## WSSe in Pnma, two-dimensional crystal, 1 layer
rVV10 results
conduction-band effective mass: 0.34 m0

## niobium tungsten sulfide Nb3WS8 in Cm, neutral B interstitial, 36-atom cell
HISS+SOC results
density of states N(E) averaged over approximately EF ± 0.4 eV: 0.306 states/eV per atom

## HfZrCSi in P4/mmm
SevenNet-0 (machine-learned potential) results
remark: without LO-TO splitting
highest Γ-point phonon frequency: 462 1/cm

## intermetallic Cu13Zn3 in P-6m2, Zn-site Mg (site 2 of 2), 1 in 9
SOGGA results
density of states N(E) averaged over approximately EF ± 0.4 eV: 0.289 states/eV per atom

## intermetallic SrZn2Al5 in Immm
DFT (PBEsol) results
remark: doubtful
density of states N(E) averaged over approximately EF ± 0.4 eV: 0.300 states/eV per atom

## IrPt in R-3m, (10-11) surface, 4.7 Å film
DFT (PBEsol) results
vacuum work function: 5.61 eV

## In8P3Sb5 in R3m, neutral P-site vacancy (site 3 of 3), 48-atom cell, from the pure elements
DFT (PBEsol) results
remark: doubtful: it relaxed to a cell whose proportions differ from the given one's by over 8%
defect formation enthalpy ΔHf: 2.16 eV

## rubidium beryllium fluoride RbBeF3 in P2_12_12_1
SevenNet-0 (machine-learned potential) results
bulk modulus B0: 19 GPa

## chromium cobalt germanide Cr2CoGe in F-43m
MACE-MPA-0 (machine-learned potential) results
E_f: -0.03 eV atom⁻¹

## (10-10) intermetallic ZrNbMn4 surface in P-3m1, 4.2 Å film
HSE06 hybrid DFT results
remark: doubtful: it includes the strain energy of another functional's geometry
surface energy σ: 1.86 J m-2

## intermetallic Ba2AgGa3 in Fmmm, Ba-site Sr (next to 2 Ag and 10 Ga), 1 in 8
DFT (PBEsol) results
density of states N(E) averaged over approximately EF ± 0.4 eV: 0.714 states/eV per atom

## Fe2CuAl3 in P4/mmm, (110) surface, 4.1 Å film
HSE06 hybrid DFT results
calculated Eg: 0.00 eV

## Co2Pt in I41/amd, (001) surface, 16.4 Å film
PET-OMat-S (machine-learned potential) results
surface energy σ: 1.96 J m-2

## Sn3Si8C3 in Cm, Sn-site Ga (site 2 of 3), 1 in 9
DFT-LDA results
remark: doubtful: the cells may differ in a second way, such as a distortion that only some of them made, so their differences needn't come from the stated change
density of states N(E) averaged over approximately EF ± 0.4 eV: 0.192 states/eV per atom

## HgGaTeI in P3m1, two-dimensional crystal, 1 layer
mBEEF results
calculated lowest direct band-gap energy E_dir: 1.943 eV

## (110) intermetallic Ru4RhPt3 surface in P4mm, 3.8 Å film
PET-OMAD-S (machine-learned potential) results
surface energy σ: 2.59 J m-2

## Y4Au3Zn in P4/mmm, (110) surface, 7.5 Å film
DFT (PBEsol) results
remark: doubtful
density of states N(E) averaged over approximately EF ± 0.2 eV: 0.876 states/eV per atom

## PdAgF4 in C2/m, (100) surface, 14.3 Å film
SOGGA results
remark: doubtful: it includes the strain energy of another functional's geometry
surface energy σ: 0.16 J m-2

## Pb4Sn4S2Te5Se in P2/m
revTPSS results
remark: doubtful: it includes the strain energy of another functional's geometry
E_f: -0.40 eV atom⁻¹

## Ba2SrReO6 in C2/m, (010) surface, 6.0 Å film
HSE06 hybrid DFT results
remark: doubtful: it includes the strain energy of another functional's geometry
surface energy σ: 0.72 J m-2

## Ca5Ge3O in Fmmm, Ge-site In (site 3 of 3), 1 in 12
HSE06 hybrid DFT results
remark: doubtful: it includes the strain energy of another functional's geometry
substitution energy E_sub: 0.42 eV

## vanadium iron germanide V4FeGe3 in C2/c
r2SCAN meta-GGA results
lattice parameter a: 10.62 Å
unit-cell parameter b: 9.490 Å
lattice constant c: 4.775 Å

## Sr2Pt4AlSi3 in P-4m2, neutral Al-on-Sr antisite, 30-atom cell
rev-vdW-DF2 results
density of states N(E) averaged over approximately EF ± 0.4 eV: 0.469 states/eV per atom

## In3PAs2 in P2_1
r2SCAN+D3(BJ)-ATM+SOC results
calculated width of the largest electronic gap close to EF: 0.352 eV
calculated energy gap between occupied and unoccupied states: 0.352 eV
experiment: In3PAs2 (alloy, F-43m): band gap 0.7 eV (0 K, transmission edge and photoluminescence)

## Sr4SnP in P4/mmm, (101) surface, 4.4 Å film
DFT (PBEsol) results
surface energy σ: 0.44 J m-2

## Al3GaSi2O10 in Cm
r2SCAN meta-GGA results
volumetric mass density: 4.046 g/cm³
⟨dNN⟩: 1.783 Å
lattice parameter a: 9.308 Å
unit-cell parameter b: 3.534 Å
lattice constant c: 9.153 Å
β angle of the conventional unit cell: 90.34 °

## In2Ga2P3As in Cm, Cd substituting for In (next to 4 P), 1 in 8
r2SCAN meta-GGA results
substitution energy E_sub: 1.01 eV

## cadmium zinc oxide CdZn4O5 in I-4
DFT (PBEsol) results
Voigt–Reuss–Hill shear modulus: 33.51 GPa
VRH Young's modulus: 92.89 GPa
stiffness matrix element C11: 170.6 GPa
stiffness matrix element C12: 110.9 GPa
stiffness matrix element C13: 125.3 GPa

## TiMoS3Se in R3m, neutral Mo-site vacancy, 24-atom cell
rev-vdW-DF2 results
density of states N(E) averaged over approximately EF ± 0.4 eV: 0.510 states/eV per atom

## BaIn2Te4 in P4/nbm, (101) surface, 13.6 Å film
HSE12 results
calculated Eg: 2.08 eV

## (110) intermetallic Ag4Zn surface in C2/m, 10.2 Å film
vdW-DF3-opt2 results
density of states N(E) averaged over approximately EF ± 0.2 eV: 0.326 states/eV per atom

## mercury selenide HgSe in Pmmn, (001) face, 12.8 Å film
DFT (PBEsol) results
vacuum work function: 4.78 eV